Mg8Ag2In(010) surface [Imm2, #44], 21.3 Å slab / r²SCAN / calculated VBM–CBM gap 0.00 eV
Cu2GeS3 [Imm2, #44] / r²SCAN+rVV10 / near-Fermi-level density of states (DOS, window half-width ≈ 0.4 eV) 0.108 states/eV per atom
MgTi5Ni6 [C2/m, #12], Ag dopant on a Ti site (Ag(Ti)) (site 2 of 3), 1 out of 10 / PBEsol / substitution energy 0.32 eV
MgFeAlO4 [Imma, #74], neutral Al antisite on the Mg site (Al(Mg)), 28-site supercell / r²SCAN (remark: doubtful) / M_tot per cell 0.002 μ_B / maximum atom-resolved spin moment 4.025 μ_B
Sn3PbHgSe5 [Cm, #8] / MACE-MPA-0 (machine-learned potential) / E_form -0.39 eV atom⁻¹
TaSiC2 [R3m, #160], neutral missing Ta atom (V(Ta)), 28-site supercell / r²SCAN / average outward relaxation of the first-neighbor shell around the defect 0.093 Å / maximum host-atom displacement Δr_max 0.096 Å
HgZn2S2Te [P3m1], neutral S-on-Hg antisite, 24-atom cell, from the pure elements / PET-OMat-S (machine-learned potential) / formation enthalpy 2.02 eV
Al3As2Sb(10-10) surface [P6_3mc, #186], 7.1 Å slab / GW (G0W0@r²SCAN) / calculated Eg^dir 2.284 eV
VNb2TaO8 [Imm2], (010) surface, 10.2 Å film / MACE-MPA-0 (machine-learned potential) (remark: not the ground state) / γ_surf 0.50 J m⁻²
Fe2PdB2 [P4/mbm, #127] / rMS-RPBEl / E_form -0.14 eV atom⁻¹
Cs3KHf4Te8 [R3m, #160] / PBEsol / near-Fermi-level density of states (DOS, window half-width ≈ 0.4 eV) 0.452 states/eV per atom / ΔH_mix relative to KHfTe2 (R3m) and CsHfTe2 (R3m) 6.267 meV/atom
Sc4TiAs5 [I4/m], (100) surface, 8.4 Å film / SCAN+rVV10 / WF 4.05 eV
ZrTiO4(100) surface [P-42_1m, #113], 9.4 Å slab / EV93 / calculated VBM–CBM gap 3.14 eV; vs measured: bulk ZrTiO4 (alloy, Pbcn): band gap = 3.65 eV (diffuse reflectance at room temperature)
Pt2NiCuAl6(11-20) surface [P3m1, #156], 4.1 Å slab / r²SCAN (remark: doubtful) / near-Fermi-level density of states (DOS, window half-width ≈ 0.2 eV) 0.431 states/eV per atom
RbMgAgTe2(100) surface [I-4m2, #119], 6.7 Å slab / HSE06 / calculated Eg^dir 1.252 eV
Sc4Rh3Cu [P4/mmm, #123], neutral Cu antisite on the Sc site (Cu(Sc)) (14-fold site), 32-site supercell, all Δμ = 0 relative to the elemental phases / r²SCAN+SOC (remark: doubtful: it includes the strain energy of another functional's geometry) / formation enthalpy 1.66 eV
SnPbGe6Se6Te2 [Pm] / r²SCAN / E_form -0.20 eV atom⁻¹
Ga2Al5P4Sb3 [R3m] / r²SCAN / unit cell dimension a 4.074 Å / c 70.18 Å
TaOsSb [F-43m] / PBEsol / E_form -0.22 eV atom⁻¹
Ag2SnSb [P2_1/m, #11], neutral Sn antisite on the Ag site (Sn(Ag)) (site 1 of 2), 32-site supercell, all Δμ = 0 relative to the elemental phases / PBEsol / formation enthalpy 0.31 eV
Cr2TiW2N5 [P3m1], neutral Cr vacancy (site 1 of 2), 40-atom cell, from the pure elements / vdW-DF2 (remark: doubtful: it includes the strain energy of another functional's geometry) / formation enthalpy -0.71 eV
ScZrPSe(11-20) surface [R3m, #160], 5.5 Å slab / HSE06 / WF 3.52 eV
YFeC [P42/mmc], Zn substituting for Fe, 1 in 8 / PBEsol / near-Fermi-level density of states (DOS, window half-width ≈ 0.4 eV) 0.717 states/eV per atom / spin polarization ratio near the Fermi energy -33.09 % / M_tot per cell 6.494 μ_B / maximum atom-resolved spin moment 1.183 μ_B
Ba3MnN3 [P6_3/m, #176], Sr dopant on a Ba site (Sr(Ba)), 1 out of 12 / r²SCAN / unit cell dimension a 8.140 Å / c 5.472 Å / ⟨dNN⟩ (dopant site, 4-fold coordination) 2.687 Å / change in average atomic volume -0.911 %